Computed values

When melilite-type Sr2MnGe2OS6 (ferromagnetic) is calculated with r2SCAN meta-GGA, the length of lattice vector a is 9.541 angstrom, the cell length c is 6.219 angstrom, the volumetric mass density is 3.425 g/cm3 and the mean NN distance is 2.230 angstrom. When Sr2MnGe2OS6 (tetragonal, P-421m) is measured, a = 9.51 Å and the density is 3.45 g/cm³ (calculated from lattice parameters, X-ray).
We ran r2SCAN meta-GGA on FeCoNi14 (space group #38) and found that its length of lattice vector a is 8.074 angstrom, its unit-cell parameter b is 4.925 angstrom, its cell length c is 8.553 angstrom, its volumetric mass density is 9.143 g/cm3 and its mean NN distance is 2.455 angstrom.
We ran DFT (PBEsol) on Mo2In2C (space group #194) and found that its length of lattice vector a is 3.126 angstrom, its cell length c is 19.23 angstrom, its volumetric mass density is 8.843 g/cm3 and its mean NN distance is 2.393 angstrom.
We ran r2SCAN meta-GGA on SrAuSn2 (space group #63) ([100] axis strained uniaxially by -1%) and found that its length of lattice vector a is 4.661 angstrom, its unit-cell parameter b is 20.30 angstrom, its cell length c is 4.660 angstrom, its volumetric mass density is 7.864 g/cm3, its mean NN distance is 2.928 angstrom and its d_min(Au–first shell) is 2.674 angstrom.
When MnP-type PdSi (space group Pnma) is calculated with r2SCAN meta-GGA, the length of lattice vector a is 5.575 angstrom, the unit-cell parameter b is 3.464 angstrom, the cell length c is 6.128 angstrom, the volumetric mass density is 7.548 g/cm3, the mean NN distance is 2.437 angstrom and the d_min(Pd–first shell) is 2.437 angstrom. As measured, it has a = 5.599, b = 3.381, c = 6.133 Å (diffraction, on the paper's own axes) and a density of 7.693 g/cm³ (MnP type, X-ray density).
When Co3Ir2Si5 (space group #12) ([100] axis strained uniaxially by +0.8%) is calculated with r2SCAN meta-GGA, the length of lattice vector a is 13.16 angstrom, the unit-cell parameter b is 3.596 angstrom, the cell length c is 5.328 angstrom, the volumetric mass density is 9.760 g/cm3, the mean NN distance is 2.315 angstrom and the d_min(Ir–first shell) is 2.382 angstrom.
When Ti4Al3 (space group P6/mmm) (+2% uniaxial strain along [11-20]) is calculated with r2SCAN meta-GGA, the length of lattice vector a is 5.166 angstrom, the cell length c is 4.908 angstrom, the volumetric mass density is 3.945 g/cm3, the mean NN distance is 2.574 angstrom, the d_min(Ti–first shell) is 2.262 angstrom and the longest Ti–neighbour distance in the first coordination sphere is 3.225 angstrom.
We ran HSE06 hybrid DFT on cubic perovskite SrSiO3 and found that its length of lattice vector a is 3.653 angstrom, its volumetric mass density is 5.578 g/cm3 and its mean NN distance is 1.978 angstrom. Experimentally, SrSiO3 (hexagonal SrSiO3) has a density of 3.65 g/cm³ (single crystal).
We ran r2SCAN meta-GGA on TaMo6 (space group #69) and found that its length of lattice vector a is 3.168 angstrom, its unit-cell parameter b is 4.496 angstrom, its cell length c is 31.30 angstrom, its volumetric mass density is 11.27 g/cm3 and its mean NN distance is 2.720 angstrom.
When Ga4BP5 (space group #160) is calculated with r2SCAN meta-GGA, the length of lattice vector a is 3.737 angstrom, the cell length c is 46.00 angstrom, the volumetric mass density is 3.980 g/cm3 and the mean NN distance is 2.238 angstrom.
We ran DFT (PBEsol) on MnFe3Co2Ni2 (space group #38) (remark: doubtful) and found that its length of lattice vector a is 2.461 angstrom, its unit-cell parameter b is 9.851 angstrom, its cell length c is 7.013 angstrom, its volumetric mass density is 8.942 g/cm3, its mean NN distance is 2.430 angstrom and its d_min(Fe–first shell) is 2.454 angstrom.
We ran DFT (PBEsol) on Mn2CoAl3 (space group #123) and found that its length of lattice vector a is 2.767 angstrom, its cell length c is 9.593 angstrom, its volumetric mass density is 5.646 g/cm3, its mean NN distance is 2.503 angstrom, its d_min(Mn–first shell) is 2.566 angstrom and its longest Mn–neighbour distance in the first coordination sphere is 2.767 angstrom.
We ran r2SCAN meta-GGA on CdZrO3 (space group #148) (under 6 GPa) and found that its length of lattice vector a is 5.524 angstrom, its cell length c is 14.61 angstrom, its volumetric mass density is 6.495 g/cm3, its mean NN distance is 2.072 angstrom and its mean Zr-site bond distance (CN = 6) is 2.102 angstrom.
When Co3Pt4Cu5 (space group #156) ([11-20] axis strained uniaxially by +1.5%) is calculated with DFT (PBEsol), the length of lattice vector a is 2.636 angstrom, the cell length c is 25.19 angstrom, the volumetric mass density is 13.83 g/cm3, the mean NN distance is 2.517 angstrom, the d_min(Co–first shell) is 2.380 angstrom and the longest Co–neighbour distance in the first coordination sphere is 2.675 angstrom.
We ran DFT (PBEsol) on Co7Ni5 (space group Pmm2) (+3% uniaxial strain along [001]) and found that its length of lattice vector a is 2.419 angstrom, its unit-cell parameter b is 7.278 angstrom, its cell length c is 7.146 angstrom, its volumetric mass density is 9.318 g/cm3, its mean NN distance is 2.415 angstrom and its d_min(Ni–first shell) is 2.419 angstrom.
When YSn2 (space group Cmcm) (-1.2% biaxial strain in the (001) plane) is calculated with r2SCAN meta-GGA, the length of lattice vector a is 4.352 angstrom, the unit-cell parameter b is 16.41 angstrom, the cell length c is 4.363 angstrom, the volumetric mass density is 6.959 g/cm3, the mean NN distance is 3.066 angstrom and the d_min(Y–first shell) is 3.145 angstrom. Experiment gives YSn2 (Cmcm) a = 4.398, b = 16.32, c = 4.304 Å (on the paper's own axes).
We ran DFT (PBEsol) on FePd (space group Pm-3m) (remark: not the ground state) and found that its length of lattice vector a is 3.007 angstrom, its volumetric mass density is 9.911 g/cm3 and its mean NN distance is 2.604 angstrom.
We ran r2SCAN meta-GGA on Ga3AlPAs3 (space group #156) and found that its length of lattice vector a is 3.958 angstrom, its cell length c is 13.05 angstrom, its volumetric mass density is 4.613 g/cm3, its mean NN distance is 2.416 angstrom, its d_min(P–first shell) is 2.372 angstrom and its longest P–neighbour distance in the first coordination sphere is 2.405 angstrom.
When AlB2-type HfB2 (space group #191) is calculated with r2SCAN meta-GGA, the length of lattice vector a is 3.133 angstrom, the cell length c is 3.479 angstrom, the volumetric mass density is 11.23 g/cm3, the mean NN distance is 2.042 angstrom, the d_min(B–first shell) is 1.809 angstrom and the longest B–neighbour distance in the first coordination sphere is 1.809 angstrom. Experiment gives it a = 3.14, c = 3.47 Å (C32) and a density of 11.1 g/cm³ (C32, calculated from X-ray lattice constants).
When B5P2BiSb2 (space group #160) is calculated with r2SCAN meta-GGA, the length of lattice vector a is 3.561 angstrom, the cell length c is 43.66 angstrom, the volumetric mass density is 5.907 g/cm3 and the mean NN distance is 2.104 angstrom.
We ran DFT (PBEsol) on Mn3Si (space group #223) and found that its length of lattice vector a is 4.395 angstrom, its volumetric mass density is 7.548 g/cm3, its mean NN distance is 2.262 angstrom, its d_min(Mn–first shell) is 2.197 angstrom and its longest Mn–neighbour distance in the first coordination sphere is 2.691 angstrom. Measurements on Mn3Si (low temperature form, Fm-3m) find a density of 6.71 g/cm³ (pycnometry).
When ZrPt4S7Se3 (space group #156) (+0.8% (0001) biaxial strain) is calculated with r2SCAN+rVV10, the length of lattice vector a is 3.649 angstrom, the cell length c is 26.22 angstrom, the volumetric mass density is 7.321 g/cm3, the mean NN distance is 2.462 angstrom, the d_min(S–first shell) is 2.410 angstrom and the longest S–neighbour distance in the first coordination sphere is 2.555 angstrom.
We ran HSE06 hybrid DFT on ilmenite NiTiO3 and found that its length of lattice vector a is 5.026 angstrom, its cell length c is 13.79 angstrom, its volumetric mass density is 5.102 g/cm3, its mean NN distance is 1.898 angstrom, its d_min(Ti–first shell) is 1.860 angstrom and its longest Ti–neighbour distance in the first coordination sphere is 2.091 angstrom. Experiment gives it a = 5.03, c = 13.79 Å and a density of 5.097 g/cm³.
When CuZrP2 (space group #129) is calculated with r2SCAN meta-GGA, the length of lattice vector a is 3.597 angstrom, the cell length c is 9.318 angstrom, the volumetric mass density is 5.969 g/cm3, the mean NN distance is 2.516 angstrom, the d_min(Cu–first shell) is 2.407 angstrom and the longest Cu–neighbour distance in the first coordination sphere is 2.544 angstrom.